First-principles data

SrRuO3 (Imma)
functional: PBE
volume: 12.4 A^3/atom
observed: SrRuO3 (Pnma): volume 12.08 Å³/atom (diffraction)

CuNiSeTe (Pmm2)
functional: PBE
electronic density of states near the Fermi level (within about 0.4 eV): 0.875 states/eV per atom

ordered Mg0.5Zn0.5Se (Cm), +1.2% axial strain in the [001] direction
functional: PBE
average electron effective mass: 0.14 m_e

Ga4Al2P3As3 (P3m1), -1% axial strain in the [11-20] direction
functional: r2SCAN
calculated band gap Eg: 1.20 eV

ilmenite-type MnTiO3, -4.5% isotropic strain within the (0001) plane
functional: PET-OMat-S (machine-learned potential)
energy relative to the unstrained structure: 51.81 meV per atom
average of the two in-plane principal stresses (tension taken as positive): -16.83 GPa

Ga5AlN2P4 (Cm), -1% axial strain in the [010] direction
functional: MACE-MPA-0 (machine-learned potential)
energy relative to the unstrained structure: 0.578 meV per atom
uniaxial stress (tension positive): -1.054 GPa

ordered In0.25Al0.75N (P3m1), under 8 GPa
functional: PBEsol
softest optical mode frequency at q = 0 (negative if unstable): 89.53 cm^-1
average electronic part of the relative permittivity: 5.261

ordered Al0.5Ga0.5N (P3m1)
functional: r2SCAN
remark: without LO-TO splitting
maximum zone-center phonon frequency (no LO-TO splitting): 723 cm^-1

Pd2ZnBi (Fm-3m)
functional: PBEsol
C44: 9.83 GPa
Hill-averaged Poisson ratio: 0.459
isotropic aggregate VP: 3.458 km/s
polycrystalline shear wave velocity: 0.954 km/s
elastic-constant Debye temperature TD: 125.5 K

RhCu (P-6m2), -2% isotropic strain within the (0001) plane
functional: revPBE
mean Fermi velocity ⟨vF⟩: 2.791 10⁵ m/s
max. atomic spin moment ms: 0.004 μ_B

YInGa4Al2N8 (Pm), -1.2% uniaxial strain along [100]
functional: PBE
calculated band gap Eg: 1.54 eV

Ge5C (P-62m)
functional: PBE
volume: 19.2 A^3/atom

MgCd2Zn5Te8 (P3m1)
functional: PBE
average electron effective mass: 0.08 m_e

TaZnB4 (Pmmm), on the lattice of TaAlB4
functional: r²SCAN+SOC
total DOS at the Fermi energy: 0.166 states/eV per atom

AgHgH3 (Pm-3m)
functional: r2SCAN
electronic density of states near the Fermi level (within about 0.2 eV): 0.155 states/eV per atom

NiZnSnO4 (Imma)
functional: PBE+U
formation energy from the elements: -1.79 eV per atom